DFT results

crystal  space group  case  measured  functional  remark  result
CaNdV2O5  No. 123  -  -  PET-OMat-S (machine-learned potential)  -  bulk elastic modulus 129 GPa
tetragonal K2SnCl6  No. 128  -  a = 7.058, c = 9.978 Å (diffraction); K2SnCl6 (cubic, Fm-3m): density = 2.71 g/cm³  DFT-r2SCAN  -  lattice parameter along the a axis 6.973 Å; c lattice constant 10.32 Å; calculated density 2.711 g/cm³; mean nearest-neighbour distance 2.631 Å; d_min(Sn–first shell) 2.442 Å; longest Sn bond length in the first coordination shell 2.456 Å
TaVSe5  No. 6  -  -  PW91  -  calculated electronic band gap 0.0 eV
TiVO4  No. 119  -3% (110) biaxial strain  -  DFT-PBE  -  cell volume per atom 11 Å³ per atom
MgGeO3  No. 155  +1.2% (0001) biaxial strain  unstrained MgGeO3 (C2/c): volume = 10.88 Å³/atom (293 K, diffraction)  DFT-PBEsol  -  cell volume per atom 10 Å³ per atom
cubic SrZrO3  No. 221  at 7.5 GPa  -  DFT-PBEsol  doubtful  hole conductivity effective mass (directional harmonic mean) 1.176 m_0
AuTe2I  No. 51  -1.5% (010) biaxial strain  -  MACE-MPA-0 (machine-learned potential)  -  ΔE vs. the undeformed cell 1.541 meV/atom; direction-averaged in-plane stress σ_ip (positive for tension) -0.505 GPa
In2PAs  No. 156  -  -  r²SCAN+D3(BJ)  doubtful: the gap is so narrow that the bands may be inverted  electron effective mass 0.03 m_0
hexagonal diamond Si  -  +1% (10-10) biaxial strain, out-of-plane dimension fixed  unstrained Si (4-layer polytype, P63/mmc): highest zone-centre phonon = 516 cm⁻¹ (powder, Raman at room temperature)  PET-OMAD-S (machine-learned potential)  without LO-TO splitting  ω_max(Γ) 490 1/cm
ZnSnO2  No. 99  at 2 GPa  -  r²SCAN+rVV10  -  minimum optical phonon frequency ω_min at the Γ point (imaginary modes negative) 156.8 1/cm
MgZnO2  No. 156  -1.2% (0001) biaxial strain  -  AM05  -  hole conductivity effective mass (directional harmonic mean) 0.847 m_0; ΔE vs. the undeformed cell 2.934 meV/atom; direction-averaged in-plane stress σ_ip (positive for tension) -3.089 GPa
Fe  No. 139  -0.5% (001) biaxial strain  Fe (bct, I4/mmm): saturation moment per atom = 2.2 μB (40 K, 0.8 nm film on MgO(001), Au capped, polarised neutron reflection)  DFT-PBE  -  net spin moment 0.0 Bohr magnetons per atom
HfNi3Si3Ge  No. 6  -  -  DFT-PBE  -  near-Fermi-level density of states (DOS, window half-width ≈ 0.2 eV) 0.402 states/eV per atom
BaCaRu2O6  No. 123  -  -  SevenNet-l3i5 (machine-learned potential)  -  minimum optical phonon frequency ω_min at the Γ point (imaginary modes negative) -94.13 1/cm
Co2Si  No. 194  -  -  DFT-r2SCAN  -  near-Fermi-level density of states (DOS, window half-width ≈ 0.2 eV) 0.740 states/eV per atom
Ru4Sn3Si  No. 146  -  -  DFT-PBEsol  -  cell volume per atom 16 Å³ per atom
AsTe  Fm-3m  +1% biaxial strain in the (111) plane  -  PET-OMat-S (machine-learned potential)  -  ΔE vs. the undeformed cell 0.585 meV/atom; direction-averaged in-plane stress σ_ip (positive for tension) 0.393 GPa
LaYAl2O6  No. 123  at 3 GPa  -  DFT-PBEsol  -  cell volume per atom 10 Å³ per atom
Sr2ZrRuO6  I4/m  -1% biaxial strain in the (001) plane  -  DFT (LDA)  -  near-Fermi-level density of states (DOS, window half-width ≈ 0.2 eV) 0.313 states/eV per atom; spin polarisation of the electronic states near the Fermi level -64.78 %; largest single-site spin moment (m_max) 1.382 Bohr magnetons
LiBOTe  No. 25  -  -  PBE+D4  doubtful: it includes the strain energy of another functional's geometry  formation energy -0.7 eV atom⁻¹
AgInO2  No. 156  at 4 GPa  AgInO2 (R-3m) at ambient pressure: volume = 14.63 Å³/atom (diffraction)  DFT-PBE  -  cell volume per atom 16 Å³ per atom
NiCuSn2  No. 164  in the AuCuSn2 lattice  -  DFT-PBEsol  -  near-Fermi-level density of states (DOS, window half-width ≈ 0.4 eV) 0.507 states/eV per atom
Ce2BiO2  No. 139  +3% (100) biaxial strain  unstrained Ce2BiO2 (I4/mmm): volume = 22.35 Å³/atom (diffraction)  PET-OMat-S (machine-learned potential)  -  cell volume per atom 22 Å³ per atom
CaRuO2Se  No. 123  -  -  SevenNet-l3i5 (machine-learned potential)  -  minimum optical phonon frequency ω_min at the Γ point (imaginary modes negative) -155.0 1/cm
Pb2Bi  P63/mmc  -  -  DFT-PBEsol  -  cell volume per atom 30 Å³ per atom
Nb2O3Se  No. 156  +3% (0001) biaxial strain  -  PBE+D2  -  near-Fermi-level density of states (DOS, window half-width ≈ 0.2 eV) 0.994 states/eV per atom
ZrTi2VS8  No. 10  -  -  SevenNet-0 (machine-learned potential)  -  arithmetic mean of the Voigt and Reuss shear moduli 36.61 GPa; Hill-averaged Young's modulus 88.91 GPa; Poisson's ratio ν_H in the Hill approximation 0.214; longitudinal wave speed c_L in a polycrystal 5.386 km/s; transverse wave speed c_T in a polycrystalline solid 3.248 km/s; Debye temperature derived from elastic moduli 395.8 K
δ-NbNi3  -  +1.5% (001) biaxial strain  -  PET-MAD-S 1.6 (machine-learned potential)  -  ΔE vs. the undeformed cell 5.811 meV/atom; direction-averaged in-plane stress σ_ip (positive for tension) 5.148 GPa
LaBiAl2O6  P42/mcm  at 16 GPa  -  DFT-PBEsol  -  volumetric strain -6.746 %
NaLaSn2O6  No. 121  -  -  DFT-PBE  -  formation energy -2.0 eV atom⁻¹
NaLiCrO4  No. 63  [001], [100] shear strain component = +6.75%  -  optB88-vdW  -  ΔE vs. the undeformed cell 5.317 meV/atom; shear stress σ_s 2.000 GPa
MnCo2  P-3m1  -  -  PW91  -  near-Fermi-level density of states (DOS, window half-width ≈ 0.2 eV) 1.477 states/eV per atom; average v_F 2.979 10⁵ m/s